Simulation summary

C11H11BrS3Si (space group P-1) was studied in r2SCAN+rVV10, where its calculated least direct gap equals 3.15 eV.
Within hybrid DFT (HSE06), Ca2FeNpO6 (space group P-1) is found to have a calculated least direct gap of 2.25 eV.
Within hybrid DFT (HSE06), CrRaF6 (space group C2/m) is found to have a calculated least direct gap of 3.12 eV and a calculated band gap with spin-orbit coupling of 3.12 eV.
Within hybrid DFT (HSE06), Cd3(CO3)(SeO3)(OH)2 (space group Pnma) is found to have a calculated least direct gap of 4.96 eV and a calculated band gap with spin-orbit coupling of 4.87 eV.
C11H20Cl2GeN2 (space group Cc) was studied in hybrid DFT (HSE06), where its calculated least direct gap equals 4.55 eV and its calculated band gap with spin-orbit coupling equals 4.55 eV.
Within hybrid DFT (HSE06), Ca2(SO3)2·H2O (space group Pbcn) is found to have a calculated least direct gap of 6.90 eV and a calculated band gap with spin-orbit coupling of 6.76 eV.
Within DFT (r2SCAN), WLaRaKO6 (space group F-43m) is found to have a calculated least direct gap of 3.01 eV and a calculated band gap with spin-orbit coupling of 2.97 eV.
HgRb2GeO4 (space group I-4) was studied in hybrid DFT (HSE06), where its calculated least direct gap equals 3.01 eV, its calculated band gap with spin-orbit coupling equals 2.96 eV and its calculated least direct gap with spin-orbit coupling equals 2.98 eV.
Within DFT (r2SCAN), CaTiP2O8 (space group C2/m) is found to have a calculated least direct gap of 2.77 eV.
Sr3Ga2Sb4 (space group C2/c) was studied in hybrid DFT (HSE06), where its calculated least direct gap equals 0.61 eV, its calculated band gap with spin-orbit coupling equals 0.39 eV and its calculated least direct gap with spin-orbit coupling equals 0.50 eV.
Within GW (G₀W₀@r2SCAN), Al4Bi2O9 (space group Pbam) is found to have a calculated least direct gap of 4.87 eV, a quasiparticle weight at valence top of 0.79, a quasiparticle weight at conduction bottom of 0.84, a calculated band gap with spin-orbit coupling of 4.69 eV and a calculated least direct gap with spin-orbit coupling of 4.69 eV.
ZnSr2P2 (space group Cmc21) was studied in GW (G₀W₀@r2SCAN), where its calculated least direct gap equals 1.72 eV, its quasiparticle weight at valence top equals 0.76, its quasiparticle weight at conduction bottom equals 0.78, its calculated band gap with spin-orbit coupling equals 1.72 eV and its calculated least direct gap with spin-orbit coupling equals 1.72 eV.
Within r2SCAN+rVV10, Cs2S (space group P63/mmc) is found to have a calculated least direct gap of 2.83 eV.
NbMgCaO4F (space group C2/c) was studied in hybrid DFT (HSE06), where its calculated least direct gap equals 6.35 eV and its calculated band gap with spin-orbit coupling equals 6.35 eV.
ScCsPo2 (space group P63/mmc) was studied in hybrid DFT (HSE06), where its calculated least direct gap equals 1.82 eV, its calculated band gap with spin-orbit coupling equals 0.47 eV and its calculated least direct gap with spin-orbit coupling equals 0.93 eV.
Measurements on In2Zn5S8 (P3m1) find a band gap of 2.88 eV (powder, diffuse reflectance). Measurements on In2Zn5S8 (hexagonal) find a band gap of 2.84 eV. Within hybrid DFT (HSE06), In2Zn5S8 (space group I-4m2) is found to have a calculated least direct gap of 2.63 eV and a calculated band gap with spin-orbit coupling of 2.62 eV.
TcRbHCl6 (space group P1) was studied in r2SCAN+rVV10, where its calculated least direct gap equals 1.77 eV.
Gd6OsO12 (space group R-3) was studied in hybrid DFT (HSE06), where its calculated least direct gap equals 1.39 eV.
C11H7ClN4O (space group P-1) was studied in r2SCAN+rVV10, where its calculated least direct gap equals 2.58 eV.
Y2CS (space group R3m) was studied in hybrid DFT (HSE06), where its calculated least direct gap equals 1.07 eV and its calculated band gap with spin-orbit coupling equals 1.07 eV.
VTi2Mg3N6 (space group P-1) was studied in hybrid DFT (HSE06), where its calculated least direct gap equals 1.46 eV.
AuRuP2O8 (space group P-1) was studied in hybrid DFT (HSE06), where its calculated least direct gap equals 1.99 eV.
Within hybrid DFT (HSE06), ZrNbO4F (space group P2221) is found to have a calculated least direct gap of 4.74 eV and a calculated band gap with spin-orbit coupling of 4.69 eV.
When RuP2 (Pnnm) is measured, the band gap is 0.8 eV (298 K, handbook value). marcasite-type RuP2 (space group Pnnm) was studied in GW (G₀W₀@r2SCAN), where its calculated least direct gap equals 1.38 eV, its quasiparticle weight at valence top equals 0.78, its quasiparticle weight at conduction bottom equals 0.76, its calculated band gap with spin-orbit coupling equals 0.96 eV and its calculated least direct gap with spin-orbit coupling equals 1.37 eV.